PBE gives Mn2Cd2AsPI2 (space group #156) (1/1 superlattice) a total magnetic moment per atom of 1.1 μ_B/atom.
HSE06 predicts that an atomically thin sheet of PbSe (bilayer, 180° twist, Pb above a hollow site) has a calculated VBM–CBM gap of 0.7 eV.
WC gives BaNi2AsP (space group #67) (2/2 superlattice) (remark: doubtful: it includes the strain energy of another functional's geometry) a heat of formation of -0.7 eV per atom.
r²SCAN predicts that LaCeCu2Sn2 (space group #164) (1/1 superlattice) has a total magnetic moment per atom of 0.2 μ_B/atom.
PBE gives GdScO3 (space group #164) (2/2 superlattice) a cell volume per atom of 13 Å^3/atom. Experiment gives GdScO3 (Pnma) a volume of 12.47 Å³/atom (diffraction).
r²SCAN predicts that TiVGe2 (space group #71) has a heat of formation of -0.3 eV per atom.
PBEsol gives Fe2Co2NiPd (space group #156) (2/2 superlattice) a heat of formation of 0.1 eV per atom.
PBEsol predicts that CdZnTe2 (space group #156) has a cell volume per atom of 31 Å^3/atom.
revPBE gives BaPd2As2 (space group C2/m) (remark: doubtful: it includes the strain energy of another functional's geometry) a heat of formation of -0.7 eV per atom.
optB88-vdW gives an atomically thin sheet of Sb2Se3 (180°-twisted bilayer with Se directly above non-interfacial Se) an ionisation energy of 5.5 eV.
PET-OMAD-S (machine-learned potential) predicts that V4C2AsP (space group #164) (2/2 superlattice) has a cell volume per atom of 11 Å^3/atom.
MACE-MPA-0 (machine-learned potential) predicts that anti-K2NiF4-type Ca4P2O has a cell volume per atom of 22 Å^3/atom.
r²SCAN gives AlInMnNi (space group #99) (1/1 superlattice) an electronic DOS in a window of about ±0.4 eV centered on the Fermi energy of 0.454 states/eV per atom, a spin polarization around the Fermi energy of -13.74 % and a maximum spin magnetic moment on a single atom of 3.262 Bohr magnetons.
SevenNet-0 (machine-learned potential) gives Fe2CoPt3NiRh (space group #6) (2/2 superlattice) a cell volume per atom of 13 Å^3/atom.
PBEsol gives CuAu-I AlGaAs2 a ρ of 4.486 g/cm³, a mean nearest-neighbour distance of 2.456 angstrom, a lattice parameter along the a axis of 4.014 angstrom, a unit-cell edge length c of 5.664 angstrom and an average bond length from Al to its 4 closest atoms of 2.456 angstrom.
PBE0@PBE predicts that Si2N2O (space group #36) has a calculated VBM–CBM gap of 7.4 eV.
PBEsol predicts that CuAu-ordered Ga2SbAs (1/1 superlattice) (remark: doubtful: the k-mesh, or the interpolation on it, may be too coarse) has a compression modulus of 57 GPa.
PBE predicts that ZrSiN2O (space group #9) has a cell volume per atom of 16 Å^3/atom.
SevenNet-l3i5 (machine-learned potential) gives HfTiN (space group #65) (1/1 superlattice) a highest Gamma-point phonon wavenumber of the calculated cell of 497.2 1/cm.
HSE06 predicts that an atomically thin sheet of LuTlPI (double layer, interlayer rotation 180°, Tl at the Lu top site) (remark: doubtful: the run may have ended in a false, metastable or unconverged electronic or spin state) has an ionisation energy of 6.2 eV.
r²SCAN gives an atomically thin sheet of WSeTe (double layer, interlayer rotation 180°, Te at the W top site) (remark: doubtful) an E_vac − E_CBM of 4.6 eV.
PBE gives MoWGe2Si2 (space group #12) (2/2 superlattice) (remark: doubtful: it includes the strain energy of another functional's geometry) a heat of formation of -0.2 eV per atom.
WC predicts that WC-type NbN (space group P-6m2) has an electronic DOS in a window of about ±0.4 eV centered on the Fermi energy of 0.133 states/eV per atom.
PET-OMAD-S (machine-learned potential) gives K2CdPbPSb (space group #7) (2/2 superlattice) a cell volume per atom of 34 Å^3/atom.